Q: What does DFT-HSE06 give for BeCN2 (I-4m2)?
A: The electronic permittivity is 3.45, the refractive index is 1.86, the birefringence is 0.643, the reflectance below the gap is 0.090 and the electronic polarisability is 4.06 Å³ per formula unit.

Task: estimate the DFT-r2SCAN result for ZnMgS2 (I-42d).
Answer: electronic permittivity 4.50, ionic permittivity 2.84, refractive index 2.12, birefringence 0.016, reflectance below the gap 0.129 and electronic polarisability 10.9 Å³ per formula unit

Q: What does DFT-r2SCAN give for half-Heusler TiPtGe (F-43m)?
A: The electronic permittivity is 17.4, the ionic permittivity is 5.01, the refractive index is 4.18, the birefringence is 0.000, the reflectance below the gap is 0.377 and the electronic polarisability is 10.6 Å³ per formula unit.

Task: estimate the r2SCAN+U and HSE06 result for wolframite-type WMnO4.
Answer: electronic permittivity 4.71, ionic permittivity 10.4, refractive index 2.17, birefringence 0.144, reflectance below the gap 0.136 and electronic polarisability 9.19 Å³ per formula unit
In experiments on it, the electronic permittivity is 5.48 (monoclinic wolframite-type, single crystal, along b, 10 K, polarized infrared reflectivity), the refractive index is 2.22 (huebnerite, at 589 nm) and the size of the birefringence is 0.13 (hübnerite, single crystal, at 589 nm).

Q: What does DFT-r2SCAN give for WBa3O5Cl2 (Cmcm)?
A: The electronic permittivity is 3.33, the refractive index is 1.82, the birefringence is 0.078, the reflectance below the gap is 0.085, the electronic polarisability is 24.2 Å³ per formula unit and the highest polar longitudinal frequency is 943 cm-1.

Task: estimate the DFT-r2SCAN result for Ba5Sb2O10 (Cmc21) (remark: has imaginary modes).
Answer: electronic permittivity 3.76, refractive index 1.94, birefringence 0.085, reflectance below the gap 0.102, electronic polarisability 33.3 Å³ per formula unit and highest polar longitudinal frequency 735 cm-1

Task: estimate the DFT-r2SCAN result for FeSi-type OsSi.
Answer: electronic permittivity 21.0, ionic permittivity 12.0, refractive index 4.58, birefringence 0.000, reflectance below the gap 0.412 and electronic polarisability 5.59 Å³ per formula unit

Q: What does DFT-HSE06 give for AgBaAsS3 (C2/m)?
A: The electronic permittivity is 5.99, the refractive index is 2.45, the birefringence is 0.184, the reflectance below the gap is 0.176 and the electronic polarisability is 22.3 Å³ per formula unit.

Q: What does DFT-r2SCAN give for α-Ta2SrO6?
A: The electronic permittivity is 4.47, the ionic permittivity is 42.1, the refractive index is 2.12, the birefringence is 0.191, the reflectance below the gap is 0.128 and the electronic polarisability is 15.2 Å³ per formula unit.

Task: estimate the DFT-HSE06 result for AgFeS2O8 (C2/m).
Answer: electronic permittivity 3.13, refractive index 1.77, birefringence 0.050, reflectance below the gap 0.077 and electronic polarisability 15.2 Å³ per formula unit

Q: What does DFT-HSE06 give for CoCu2F9 (C2/m)?
A: The electronic permittivity is 3.74, the refractive index is 1.93, the birefringence is 0.007, the reflectance below the gap is 0.101 and the electronic polarisability is 18.0 Å³ per formula unit.

Task: estimate the DFT-r2SCAN result for GaIrTiMg (F-43m).
Answer: electronic permittivity 19.4, ionic permittivity 16.2, refractive index 4.40, birefringence 0.000, reflectance below the gap 0.397 and electronic polarisability 12.2 Å³ per formula unit

Task: estimate the r2SCAN and HSE06 result for Cr3GaMg2S8 (R-3m).
Answer: electronic permittivity 6.44, ionic permittivity 4.09, refractive index 2.54, birefringence 0.072, reflectance below the gap 0.189 and electronic polarisability 40.9 Å³ per formula unit

Task: estimate the DFT-r2SCAN result for SrHfF6 (Cmme) (remark: has imaginary modes).
Answer: electronic permittivity 2.35, ionic permittivity 7.76, refractive index 1.53, birefringence 0.011, reflectance below the gap 0.044 and electronic polarisability 8.09 Å³ per formula unit

Task: estimate the DFT-r2SCAN result for K2ZrF6 (C2/c).
Answer: electronic permittivity 2.25, ionic permittivity 5.81, refractive index 1.50, birefringence 0.031, reflectance below the gap 0.040 and electronic polarisability 9.08 Å³ per formula unit
In experiments on it, the refractive index is 1.466 (monoclinic, at 589 nm).

Task: estimate the DFT-r2SCAN result for Ti7ZrBa8O24 (I4mm) (remark: has imaginary modes).
Answer: electronic permittivity 5.36, refractive index 2.32, birefringence 0.116, reflectance below the gap 0.157, electronic polarisability 74.6 Å³ per formula unit and highest polar longitudinal frequency 801 cm-1

Task: estimate the DFT-HSE06 result for HfMnO4 (P2/c).
Answer: electronic permittivity 5.89, refractive index 2.43, birefringence 0.194, reflectance below the gap 0.173 and electronic polarisability 9.10 Å³ per formula unit

Task: estimate the DFT-r2SCAN result for Ba2SrWO6 (C2/m).
Answer: electronic permittivity 4.10, ionic permittivity 20.8, refractive index 2.03, birefringence 0.009, reflectance below the gap 0.115 and electronic polarisability 19.2 Å³ per formula unit

Q: What does DFT-HSE06 give for Na2Cu2Si4O11·2H2O (P-1)?
A: The electronic permittivity is 2.57, the refractive index is 1.60, the birefringence is 0.055, the reflectance below the gap is 0.054 and the electronic polarisability is 22.3 Å³ per formula unit.

Task: estimate the DFT-r2SCAN result for HgMgS2 (I-42d).
Answer: electronic permittivity 5.51, ionic permittivity 6.36, refractive index 2.35, birefringence 0.017, reflectance below the gap 0.162 and electronic polarisability 13.9 Å³ per formula unit

Q: What does DFT-HSE06 give for CuYBaS3 (Cmcm)?
A: The electronic permittivity is 5.63, the refractive index is 2.37, the birefringence is 0.131, the reflectance below the gap is 0.166 and the electronic polarisability is 20.1 Å³ per formula unit.

Q: What does r2SCAN and r2SCAN+rVV10 give for ZnDyRbTe3 (Cmcm)?
A: The electronic permittivity is 6.23, the ionic permittivity is 5.63, the refractive index is 2.50, the birefringence is 0.437, the reflectance below the gap is 0.183 and the electronic polarisability is 30.6 Å³ per formula unit.

Q: What does DFT-HSE06 give for AlCu2BSe4 (I-4)?
A: The electronic permittivity is 7.02, the refractive index is 2.65, the birefringence is 0.008, the reflectance below the gap is 0.204 and the electronic polarisability is 24.5 Å³ per formula unit.

Q: What does DFT-HSE06 give for Ag2AsOF5 (Imm2)?
A: The electronic permittivity is 2.23, the refractive index is 1.49, the birefringence is 0.036, the reflectance below the gap is 0.039 and the electronic polarisability is 10.7 Å³ per formula unit.

Q: What does DFT-HSE06 give for TiRb2F6 (P63mc)?
A: The electronic permittivity is 2.14, the refractive index is 1.46, the birefringence is 0.014, the reflectance below the gap is 0.035 and the electronic polarisability is 9.83 Å³ per formula unit.

Task: estimate the DFT-HSE06 result for Ca2GeSiN4 (I-4).
Answer: electronic permittivity 4.68, refractive index 2.16, birefringence 0.044, reflectance below the gap 0.135 and electronic polarisability 13.2 Å³ per formula unit

Task: estimate the DFT-HSE06 result for HgMg3Te4 (P-43m).
Answer: electronic permittivity 6.10, refractive index 2.47, birefringence 0.000, reflectance below the gap 0.179 and electronic polarisability 40.5 Å³ per formula unit

Q: What does DFT-HSE06 give for LuYO4 (Cm)?
A: The electronic permittivity is 3.67, the refractive index is 1.92, the birefringence is 0.138, the reflectance below the gap is 0.099 and the electronic polarisability is 8.43 Å³ per formula unit.

Q: What does r2SCAN and r2SCAN+rVV10 give for CsSm2CuSe4 (Cmcm)?
A: The electronic permittivity is 6.67, the ionic permittivity is 7.81, the refractive index is 2.58, the birefringence is 0.221, the reflectance below the gap is 0.195 and the electronic polarisability is 34.8 Å³ per formula unit.

Task: estimate the DFT-r2SCAN result for CaTeO4 (Pbcn).
Answer: electronic permittivity 3.26, ionic permittivity 5.83, refractive index 1.81, birefringence 0.144, reflectance below the gap 0.082 and electronic polarisability 8.52 Å³ per formula unit

Q: What does DFT-r2SCAN give for low-temperature argyrodite Li6PS5I?
A: The electronic permittivity is 3.77, the ionic permittivity is 3.87, the refractive index is 1.94, the birefringence is 0.017, the reflectance below the gap is 0.103 and the electronic polarisability is 30.0 Å³ per formula unit.

Task: estimate the DFT-r2SCAN result for Mg2AgF5 (Cmcm).
Answer: electronic permittivity 2.24, ionic permittivity 3.67, refractive index 1.50, birefringence 0.016, reflectance below the gap 0.040 and electronic polarisability 6.91 Å³ per formula unit